## CuPdAu2In (P3m1)
mTASK results
density of states within about 0.4 eV of the Fermi energy: 0.312 states/eV per atom

## La4SnAsTe2 (P2/m)
LDA results
density of states within about 0.2 eV of the Fermi energy: 0.342 states/eV per atom

## MnP-type MoAs, -0.75% uniaxial strain along [010]
PBEsol results
density of states within about 0.2 eV of the Fermi energy: 0.588 states/eV per atom
ΔE vs. the undeformed cell: 0.505 meV per atom
uniaxial normal stress (compression negative): -1.368 GPa

## C6H2F4 (P21/c), at 4 GPa
r2SCAN+rVV10 results
volume per atom: 9 Å^3/atom
lab value: C6H2F4 (P21/c) at ambient pressure: volume = 11.81 Å³/atom (173 K, diffraction)

## Rb2Al2As2O (C2/m)
revM11 results
computed bandgap energy: 6.7 eV

## Pd2Se3 (R-3m)
rVV10 results
single-crystal elastic constant C33: 84.84 GPa
single-crystal elastic constant C44: 32.53 GPa
ν (Hill average): 0.346

## Sr2TiRuO6 (Fm-3m)
r2SCAN results
density of states within about 0.2 eV of the Fermi energy: 0.211 states/eV per atom
DOS spin polarization near E_F: -100 %
G_H: 105.3 GPa
E_VRH: 267.3 GPa
single-crystal elastic constant C11: 357.3 GPa
single-crystal elastic constant C12: 110.5 GPa

## CuFeBr2I2 (C2)
PBEsol+SOC results
largest local spin magnetic moment μ_spin: 3.504 μ_B
max. abs. orbital moment on a single atom: 0.107 μ_B

## ScAuSn (P-6m2)
r2SCAN results
theoretical density: 9.646 g/cm3
nearest-neighbor distance averaged over all atoms: 2.842 angstrom
a-axis lattice constant: 4.650 angstrom
c-axis length: 3.315 angstrom
minimum distance from Au to any other atom: 2.685 angstrom

## WMo3Se3Te5 (P3m1)
r2SCAN+rVV10 results
remark: doubtful: the gap is so narrow that the bands may be inverted
m_e*: 0.61 m₀

## α-PbO2-type SnO2
vdW-DF results
volume per atom: 13 Å^3/atom
lab value: SnO2 (P42/mnm): volume = 11.91 Å³/atom (diffraction)

## CsAu2PO4 (I-42m)
SevenNet-0 (machine-learned potential) results
volume per atom: 17 Å^3/atom

## Pb2MgZnSe4 (Pm)
LDA results
m_e*: 0.55 m₀

## LiLuTe2 (R-3m)
rSCAN results
remark: doubtful: it includes the strain energy of another functional's geometry
formation enthalpy: -1.4 eV atom⁻¹

## PdCu2Zn2 (R-3m)
PBEsol results
density of states within about 0.2 eV of the Fermi energy: 0.242 states/eV per atom

## TiTa2Ge2 (P4/mbm)
PBEsol results
volume per atom: 16 Å^3/atom

## Ti2TaNbCo4Al4 (Cm), +3% biaxial strain in the (001) plane
mBEEF results
density of states within about 0.4 eV of the Fermi energy: 0.754 states/eV per atom

## SnC (P-6m2)
HSE06 results
computed bandgap energy: 0.0 eV

## Co6PdCu (Pmm2)
EAM (force field) results
remark: without LO-TO splitting
ω_max(Γ): 305 cm⁻¹

## CsInMo2O8 (P-3m1)
PBEsol results
remark: doubtful
orientationally averaged effective hole mass (harmonic average): 3.353 m₀

## Ga3BN3P (Cm)
mBEEF results
volume per atom: 12 Å^3/atom

## Ti3Mo4 (I4/mmm), +1.6% biaxial strain in the (001) plane
PET-MAD-S 1.6 (machine-learned potential) results
volume per atom: 16 Å^3/atom

## TaWV2C4 (C2/m)
r2SCAN+D3(BJ) results
formation enthalpy: -0.4 eV atom⁻¹

## WMo3S6Se2 (Imm2), at 1 GPa
HSE06 results
computed lowest direct bandgap: 1.518 eV

## SrPtO3 (Imma)
HSEsol results
computed lowest direct bandgap: 1.388 eV

## Y2TiLi6 (P6/mmm)
HSE06 results
computed bandgap energy: 0.0 eV

## Ta2Nb5 (I4/mmm)
PBEsol results
volume per atom: 18 Å^3/atom

## C5H3BrOS (P21/c)
HSE06+D3 results
computed bandgap energy: 3.5 eV

## SiO2 (P6322), -2% uniaxial strain along [1-100]
PBEsol results
m_e*: 0.56 m₀
lab value: SiO2 (amorphous): electron mass = 0.5 m_e (film, tunnelling effective mass, thermally grown thin oxide, Fowler-Nordheim tunnelling)

## Mg3Al2P4 (C2/c)
PET-OMat-S (machine-learned potential) results
G_H: 25.95 GPa
E_VRH: 66.28 GPa
ν (Hill average): 0.277
longitudinal acoustic velocity (polycrystalline average): 6.075 km/s
polycrystalline transverse sound velocity: 3.374 km/s
Debye temperature derived from elastic moduli: 410.2 K

## InAl3P2As2 (Cmm2), on the lattice of GaAl3P2As2
DD-RSH-CAM results
computed lowest direct bandgap: 1.949 eV

## La2CdZnSb2O2 (P-4m2)
HSE06 results
computed bandgap energy: 1.0 eV